Crystal & Symmetry & Case & Functional & Remark & Highest phonon wavenumber at q = 0 (without LO–TO splitting) [cm-1] & experimental value \\
\hline
phenacite-type Ge3N4 & - & under 15 GPa pressure & PBEsol & without LO-TO splitting & 969 & Ge3N4 (Fd-3m) at ambient pressure: highest zone-centre phonon = 856 cm⁻¹ (powder, Raman spectroscopy) \\
rhombohedral OsRbF6 & R-3m, No. 166 & - & vdW-DF-C09 & without LO-TO splitting & 664 & - \\
MgNb2Ni3 & P4/mmm & -1.6% biaxial strain in the (001) plane & r2SCAN & without LO-TO splitting & 296 & - \\
C54 TiGe2 & Fddd & +2% biaxial strain in the (100) plane & r2SCAN & without LO-TO splitting & 282 & - \\
tetragonal CuMgCa & I4mm, No. 107 & - & PBEsol & without LO-TO splitting & 241 & - \\
tetragonal AlNi7 & I4/mmm, No. 139 & biaxial ε_∥ = +1.5%, (100) plane & PET-OMat-S (machine-learned potential) & without LO-TO splitting & 330 & - \\
Y2SH4 & R-3m & - & LDA & without LO-TO splitting & 1292 & - \\
InGa2BP4 & R3m & - & MACE-MPA-0 (machine-learned potential) & without LO-TO splitting & 591 & - \\
rhombohedral CsSbTe2 & R3m, No. 160 & - & PET-MAD-S 1.6 (machine-learned potential) & without LO-TO splitting & 140 & - \\
rhombohedral ReBaF6 & R-3, No. 148 & - & PBEsol & without LO-TO splitting & 636 & - \\
L12 Pt3Co & - & - & r2SCAN & without LO-TO splitting & 199 & - \\
Nb2Ni & I4/mcm & +2.4% biaxial strain in the (100) plane, other dimensions held & HSE06 & without LO-TO splitting & 301 & - \\
NiMo3Se8 & R-3 & - & r2SCAN & doubtful; without LO-TO splitting & 227 & - \\
cubic AlPtNiMn & F-43m, No. 216 & - & HSE06 & doubtful: the run may have ended in a false, metastable or unconverged electronic or spin state; without LO-TO splitting & 274 & - \\
tetragonal ZnRuTi2 & P4/mmm, No. 123 & - & HSE06 & without LO-TO splitting & 317 & - \\
orthorhombic B3AlP3As & Amm2, No. 38 & - & GFN1-xTB (tight binding) & without LO-TO splitting & 701 & - \\
tetragonal Co4WMoAl6 & I4/mmm, No. 139 & constrained to the Ti6MoWCo4 lattice & PBEsol & without LO-TO splitting & 397 & - \\
Au5Cu4 & I4/mmm & - & MACE-MPA-0 (machine-learned potential) & without LO-TO splitting & 165 & - \\
cubic Ag3Pt & Pm-3m, No. 221 & under 8 GPa pressure & r2SCAN & without LO-TO splitting & 201 & - \\
tetragonal Y2NBi & P4/nmm, No. 129 & - & PET-OMAD-S (machine-learned potential) & without LO-TO splitting & 502 & - \\
CdIn2SiAs4 & I-42m & - & r2SCAN & without LO-TO splitting & 371 & - \\
orthorhombic Bi2CdBa2 & Cmc21, No. 36 & - & PET-OMat-S (machine-learned potential) & without LO-TO splitting & 107 & - \\
Ti2SiC & P4/mmm & -1% uniaxial strain along [100] & PBEsol & without LO-TO splitting & 558 & - \\
Sc4InAl & P-6m2 & - & HSE06 & without LO-TO splitting & 282 & - \\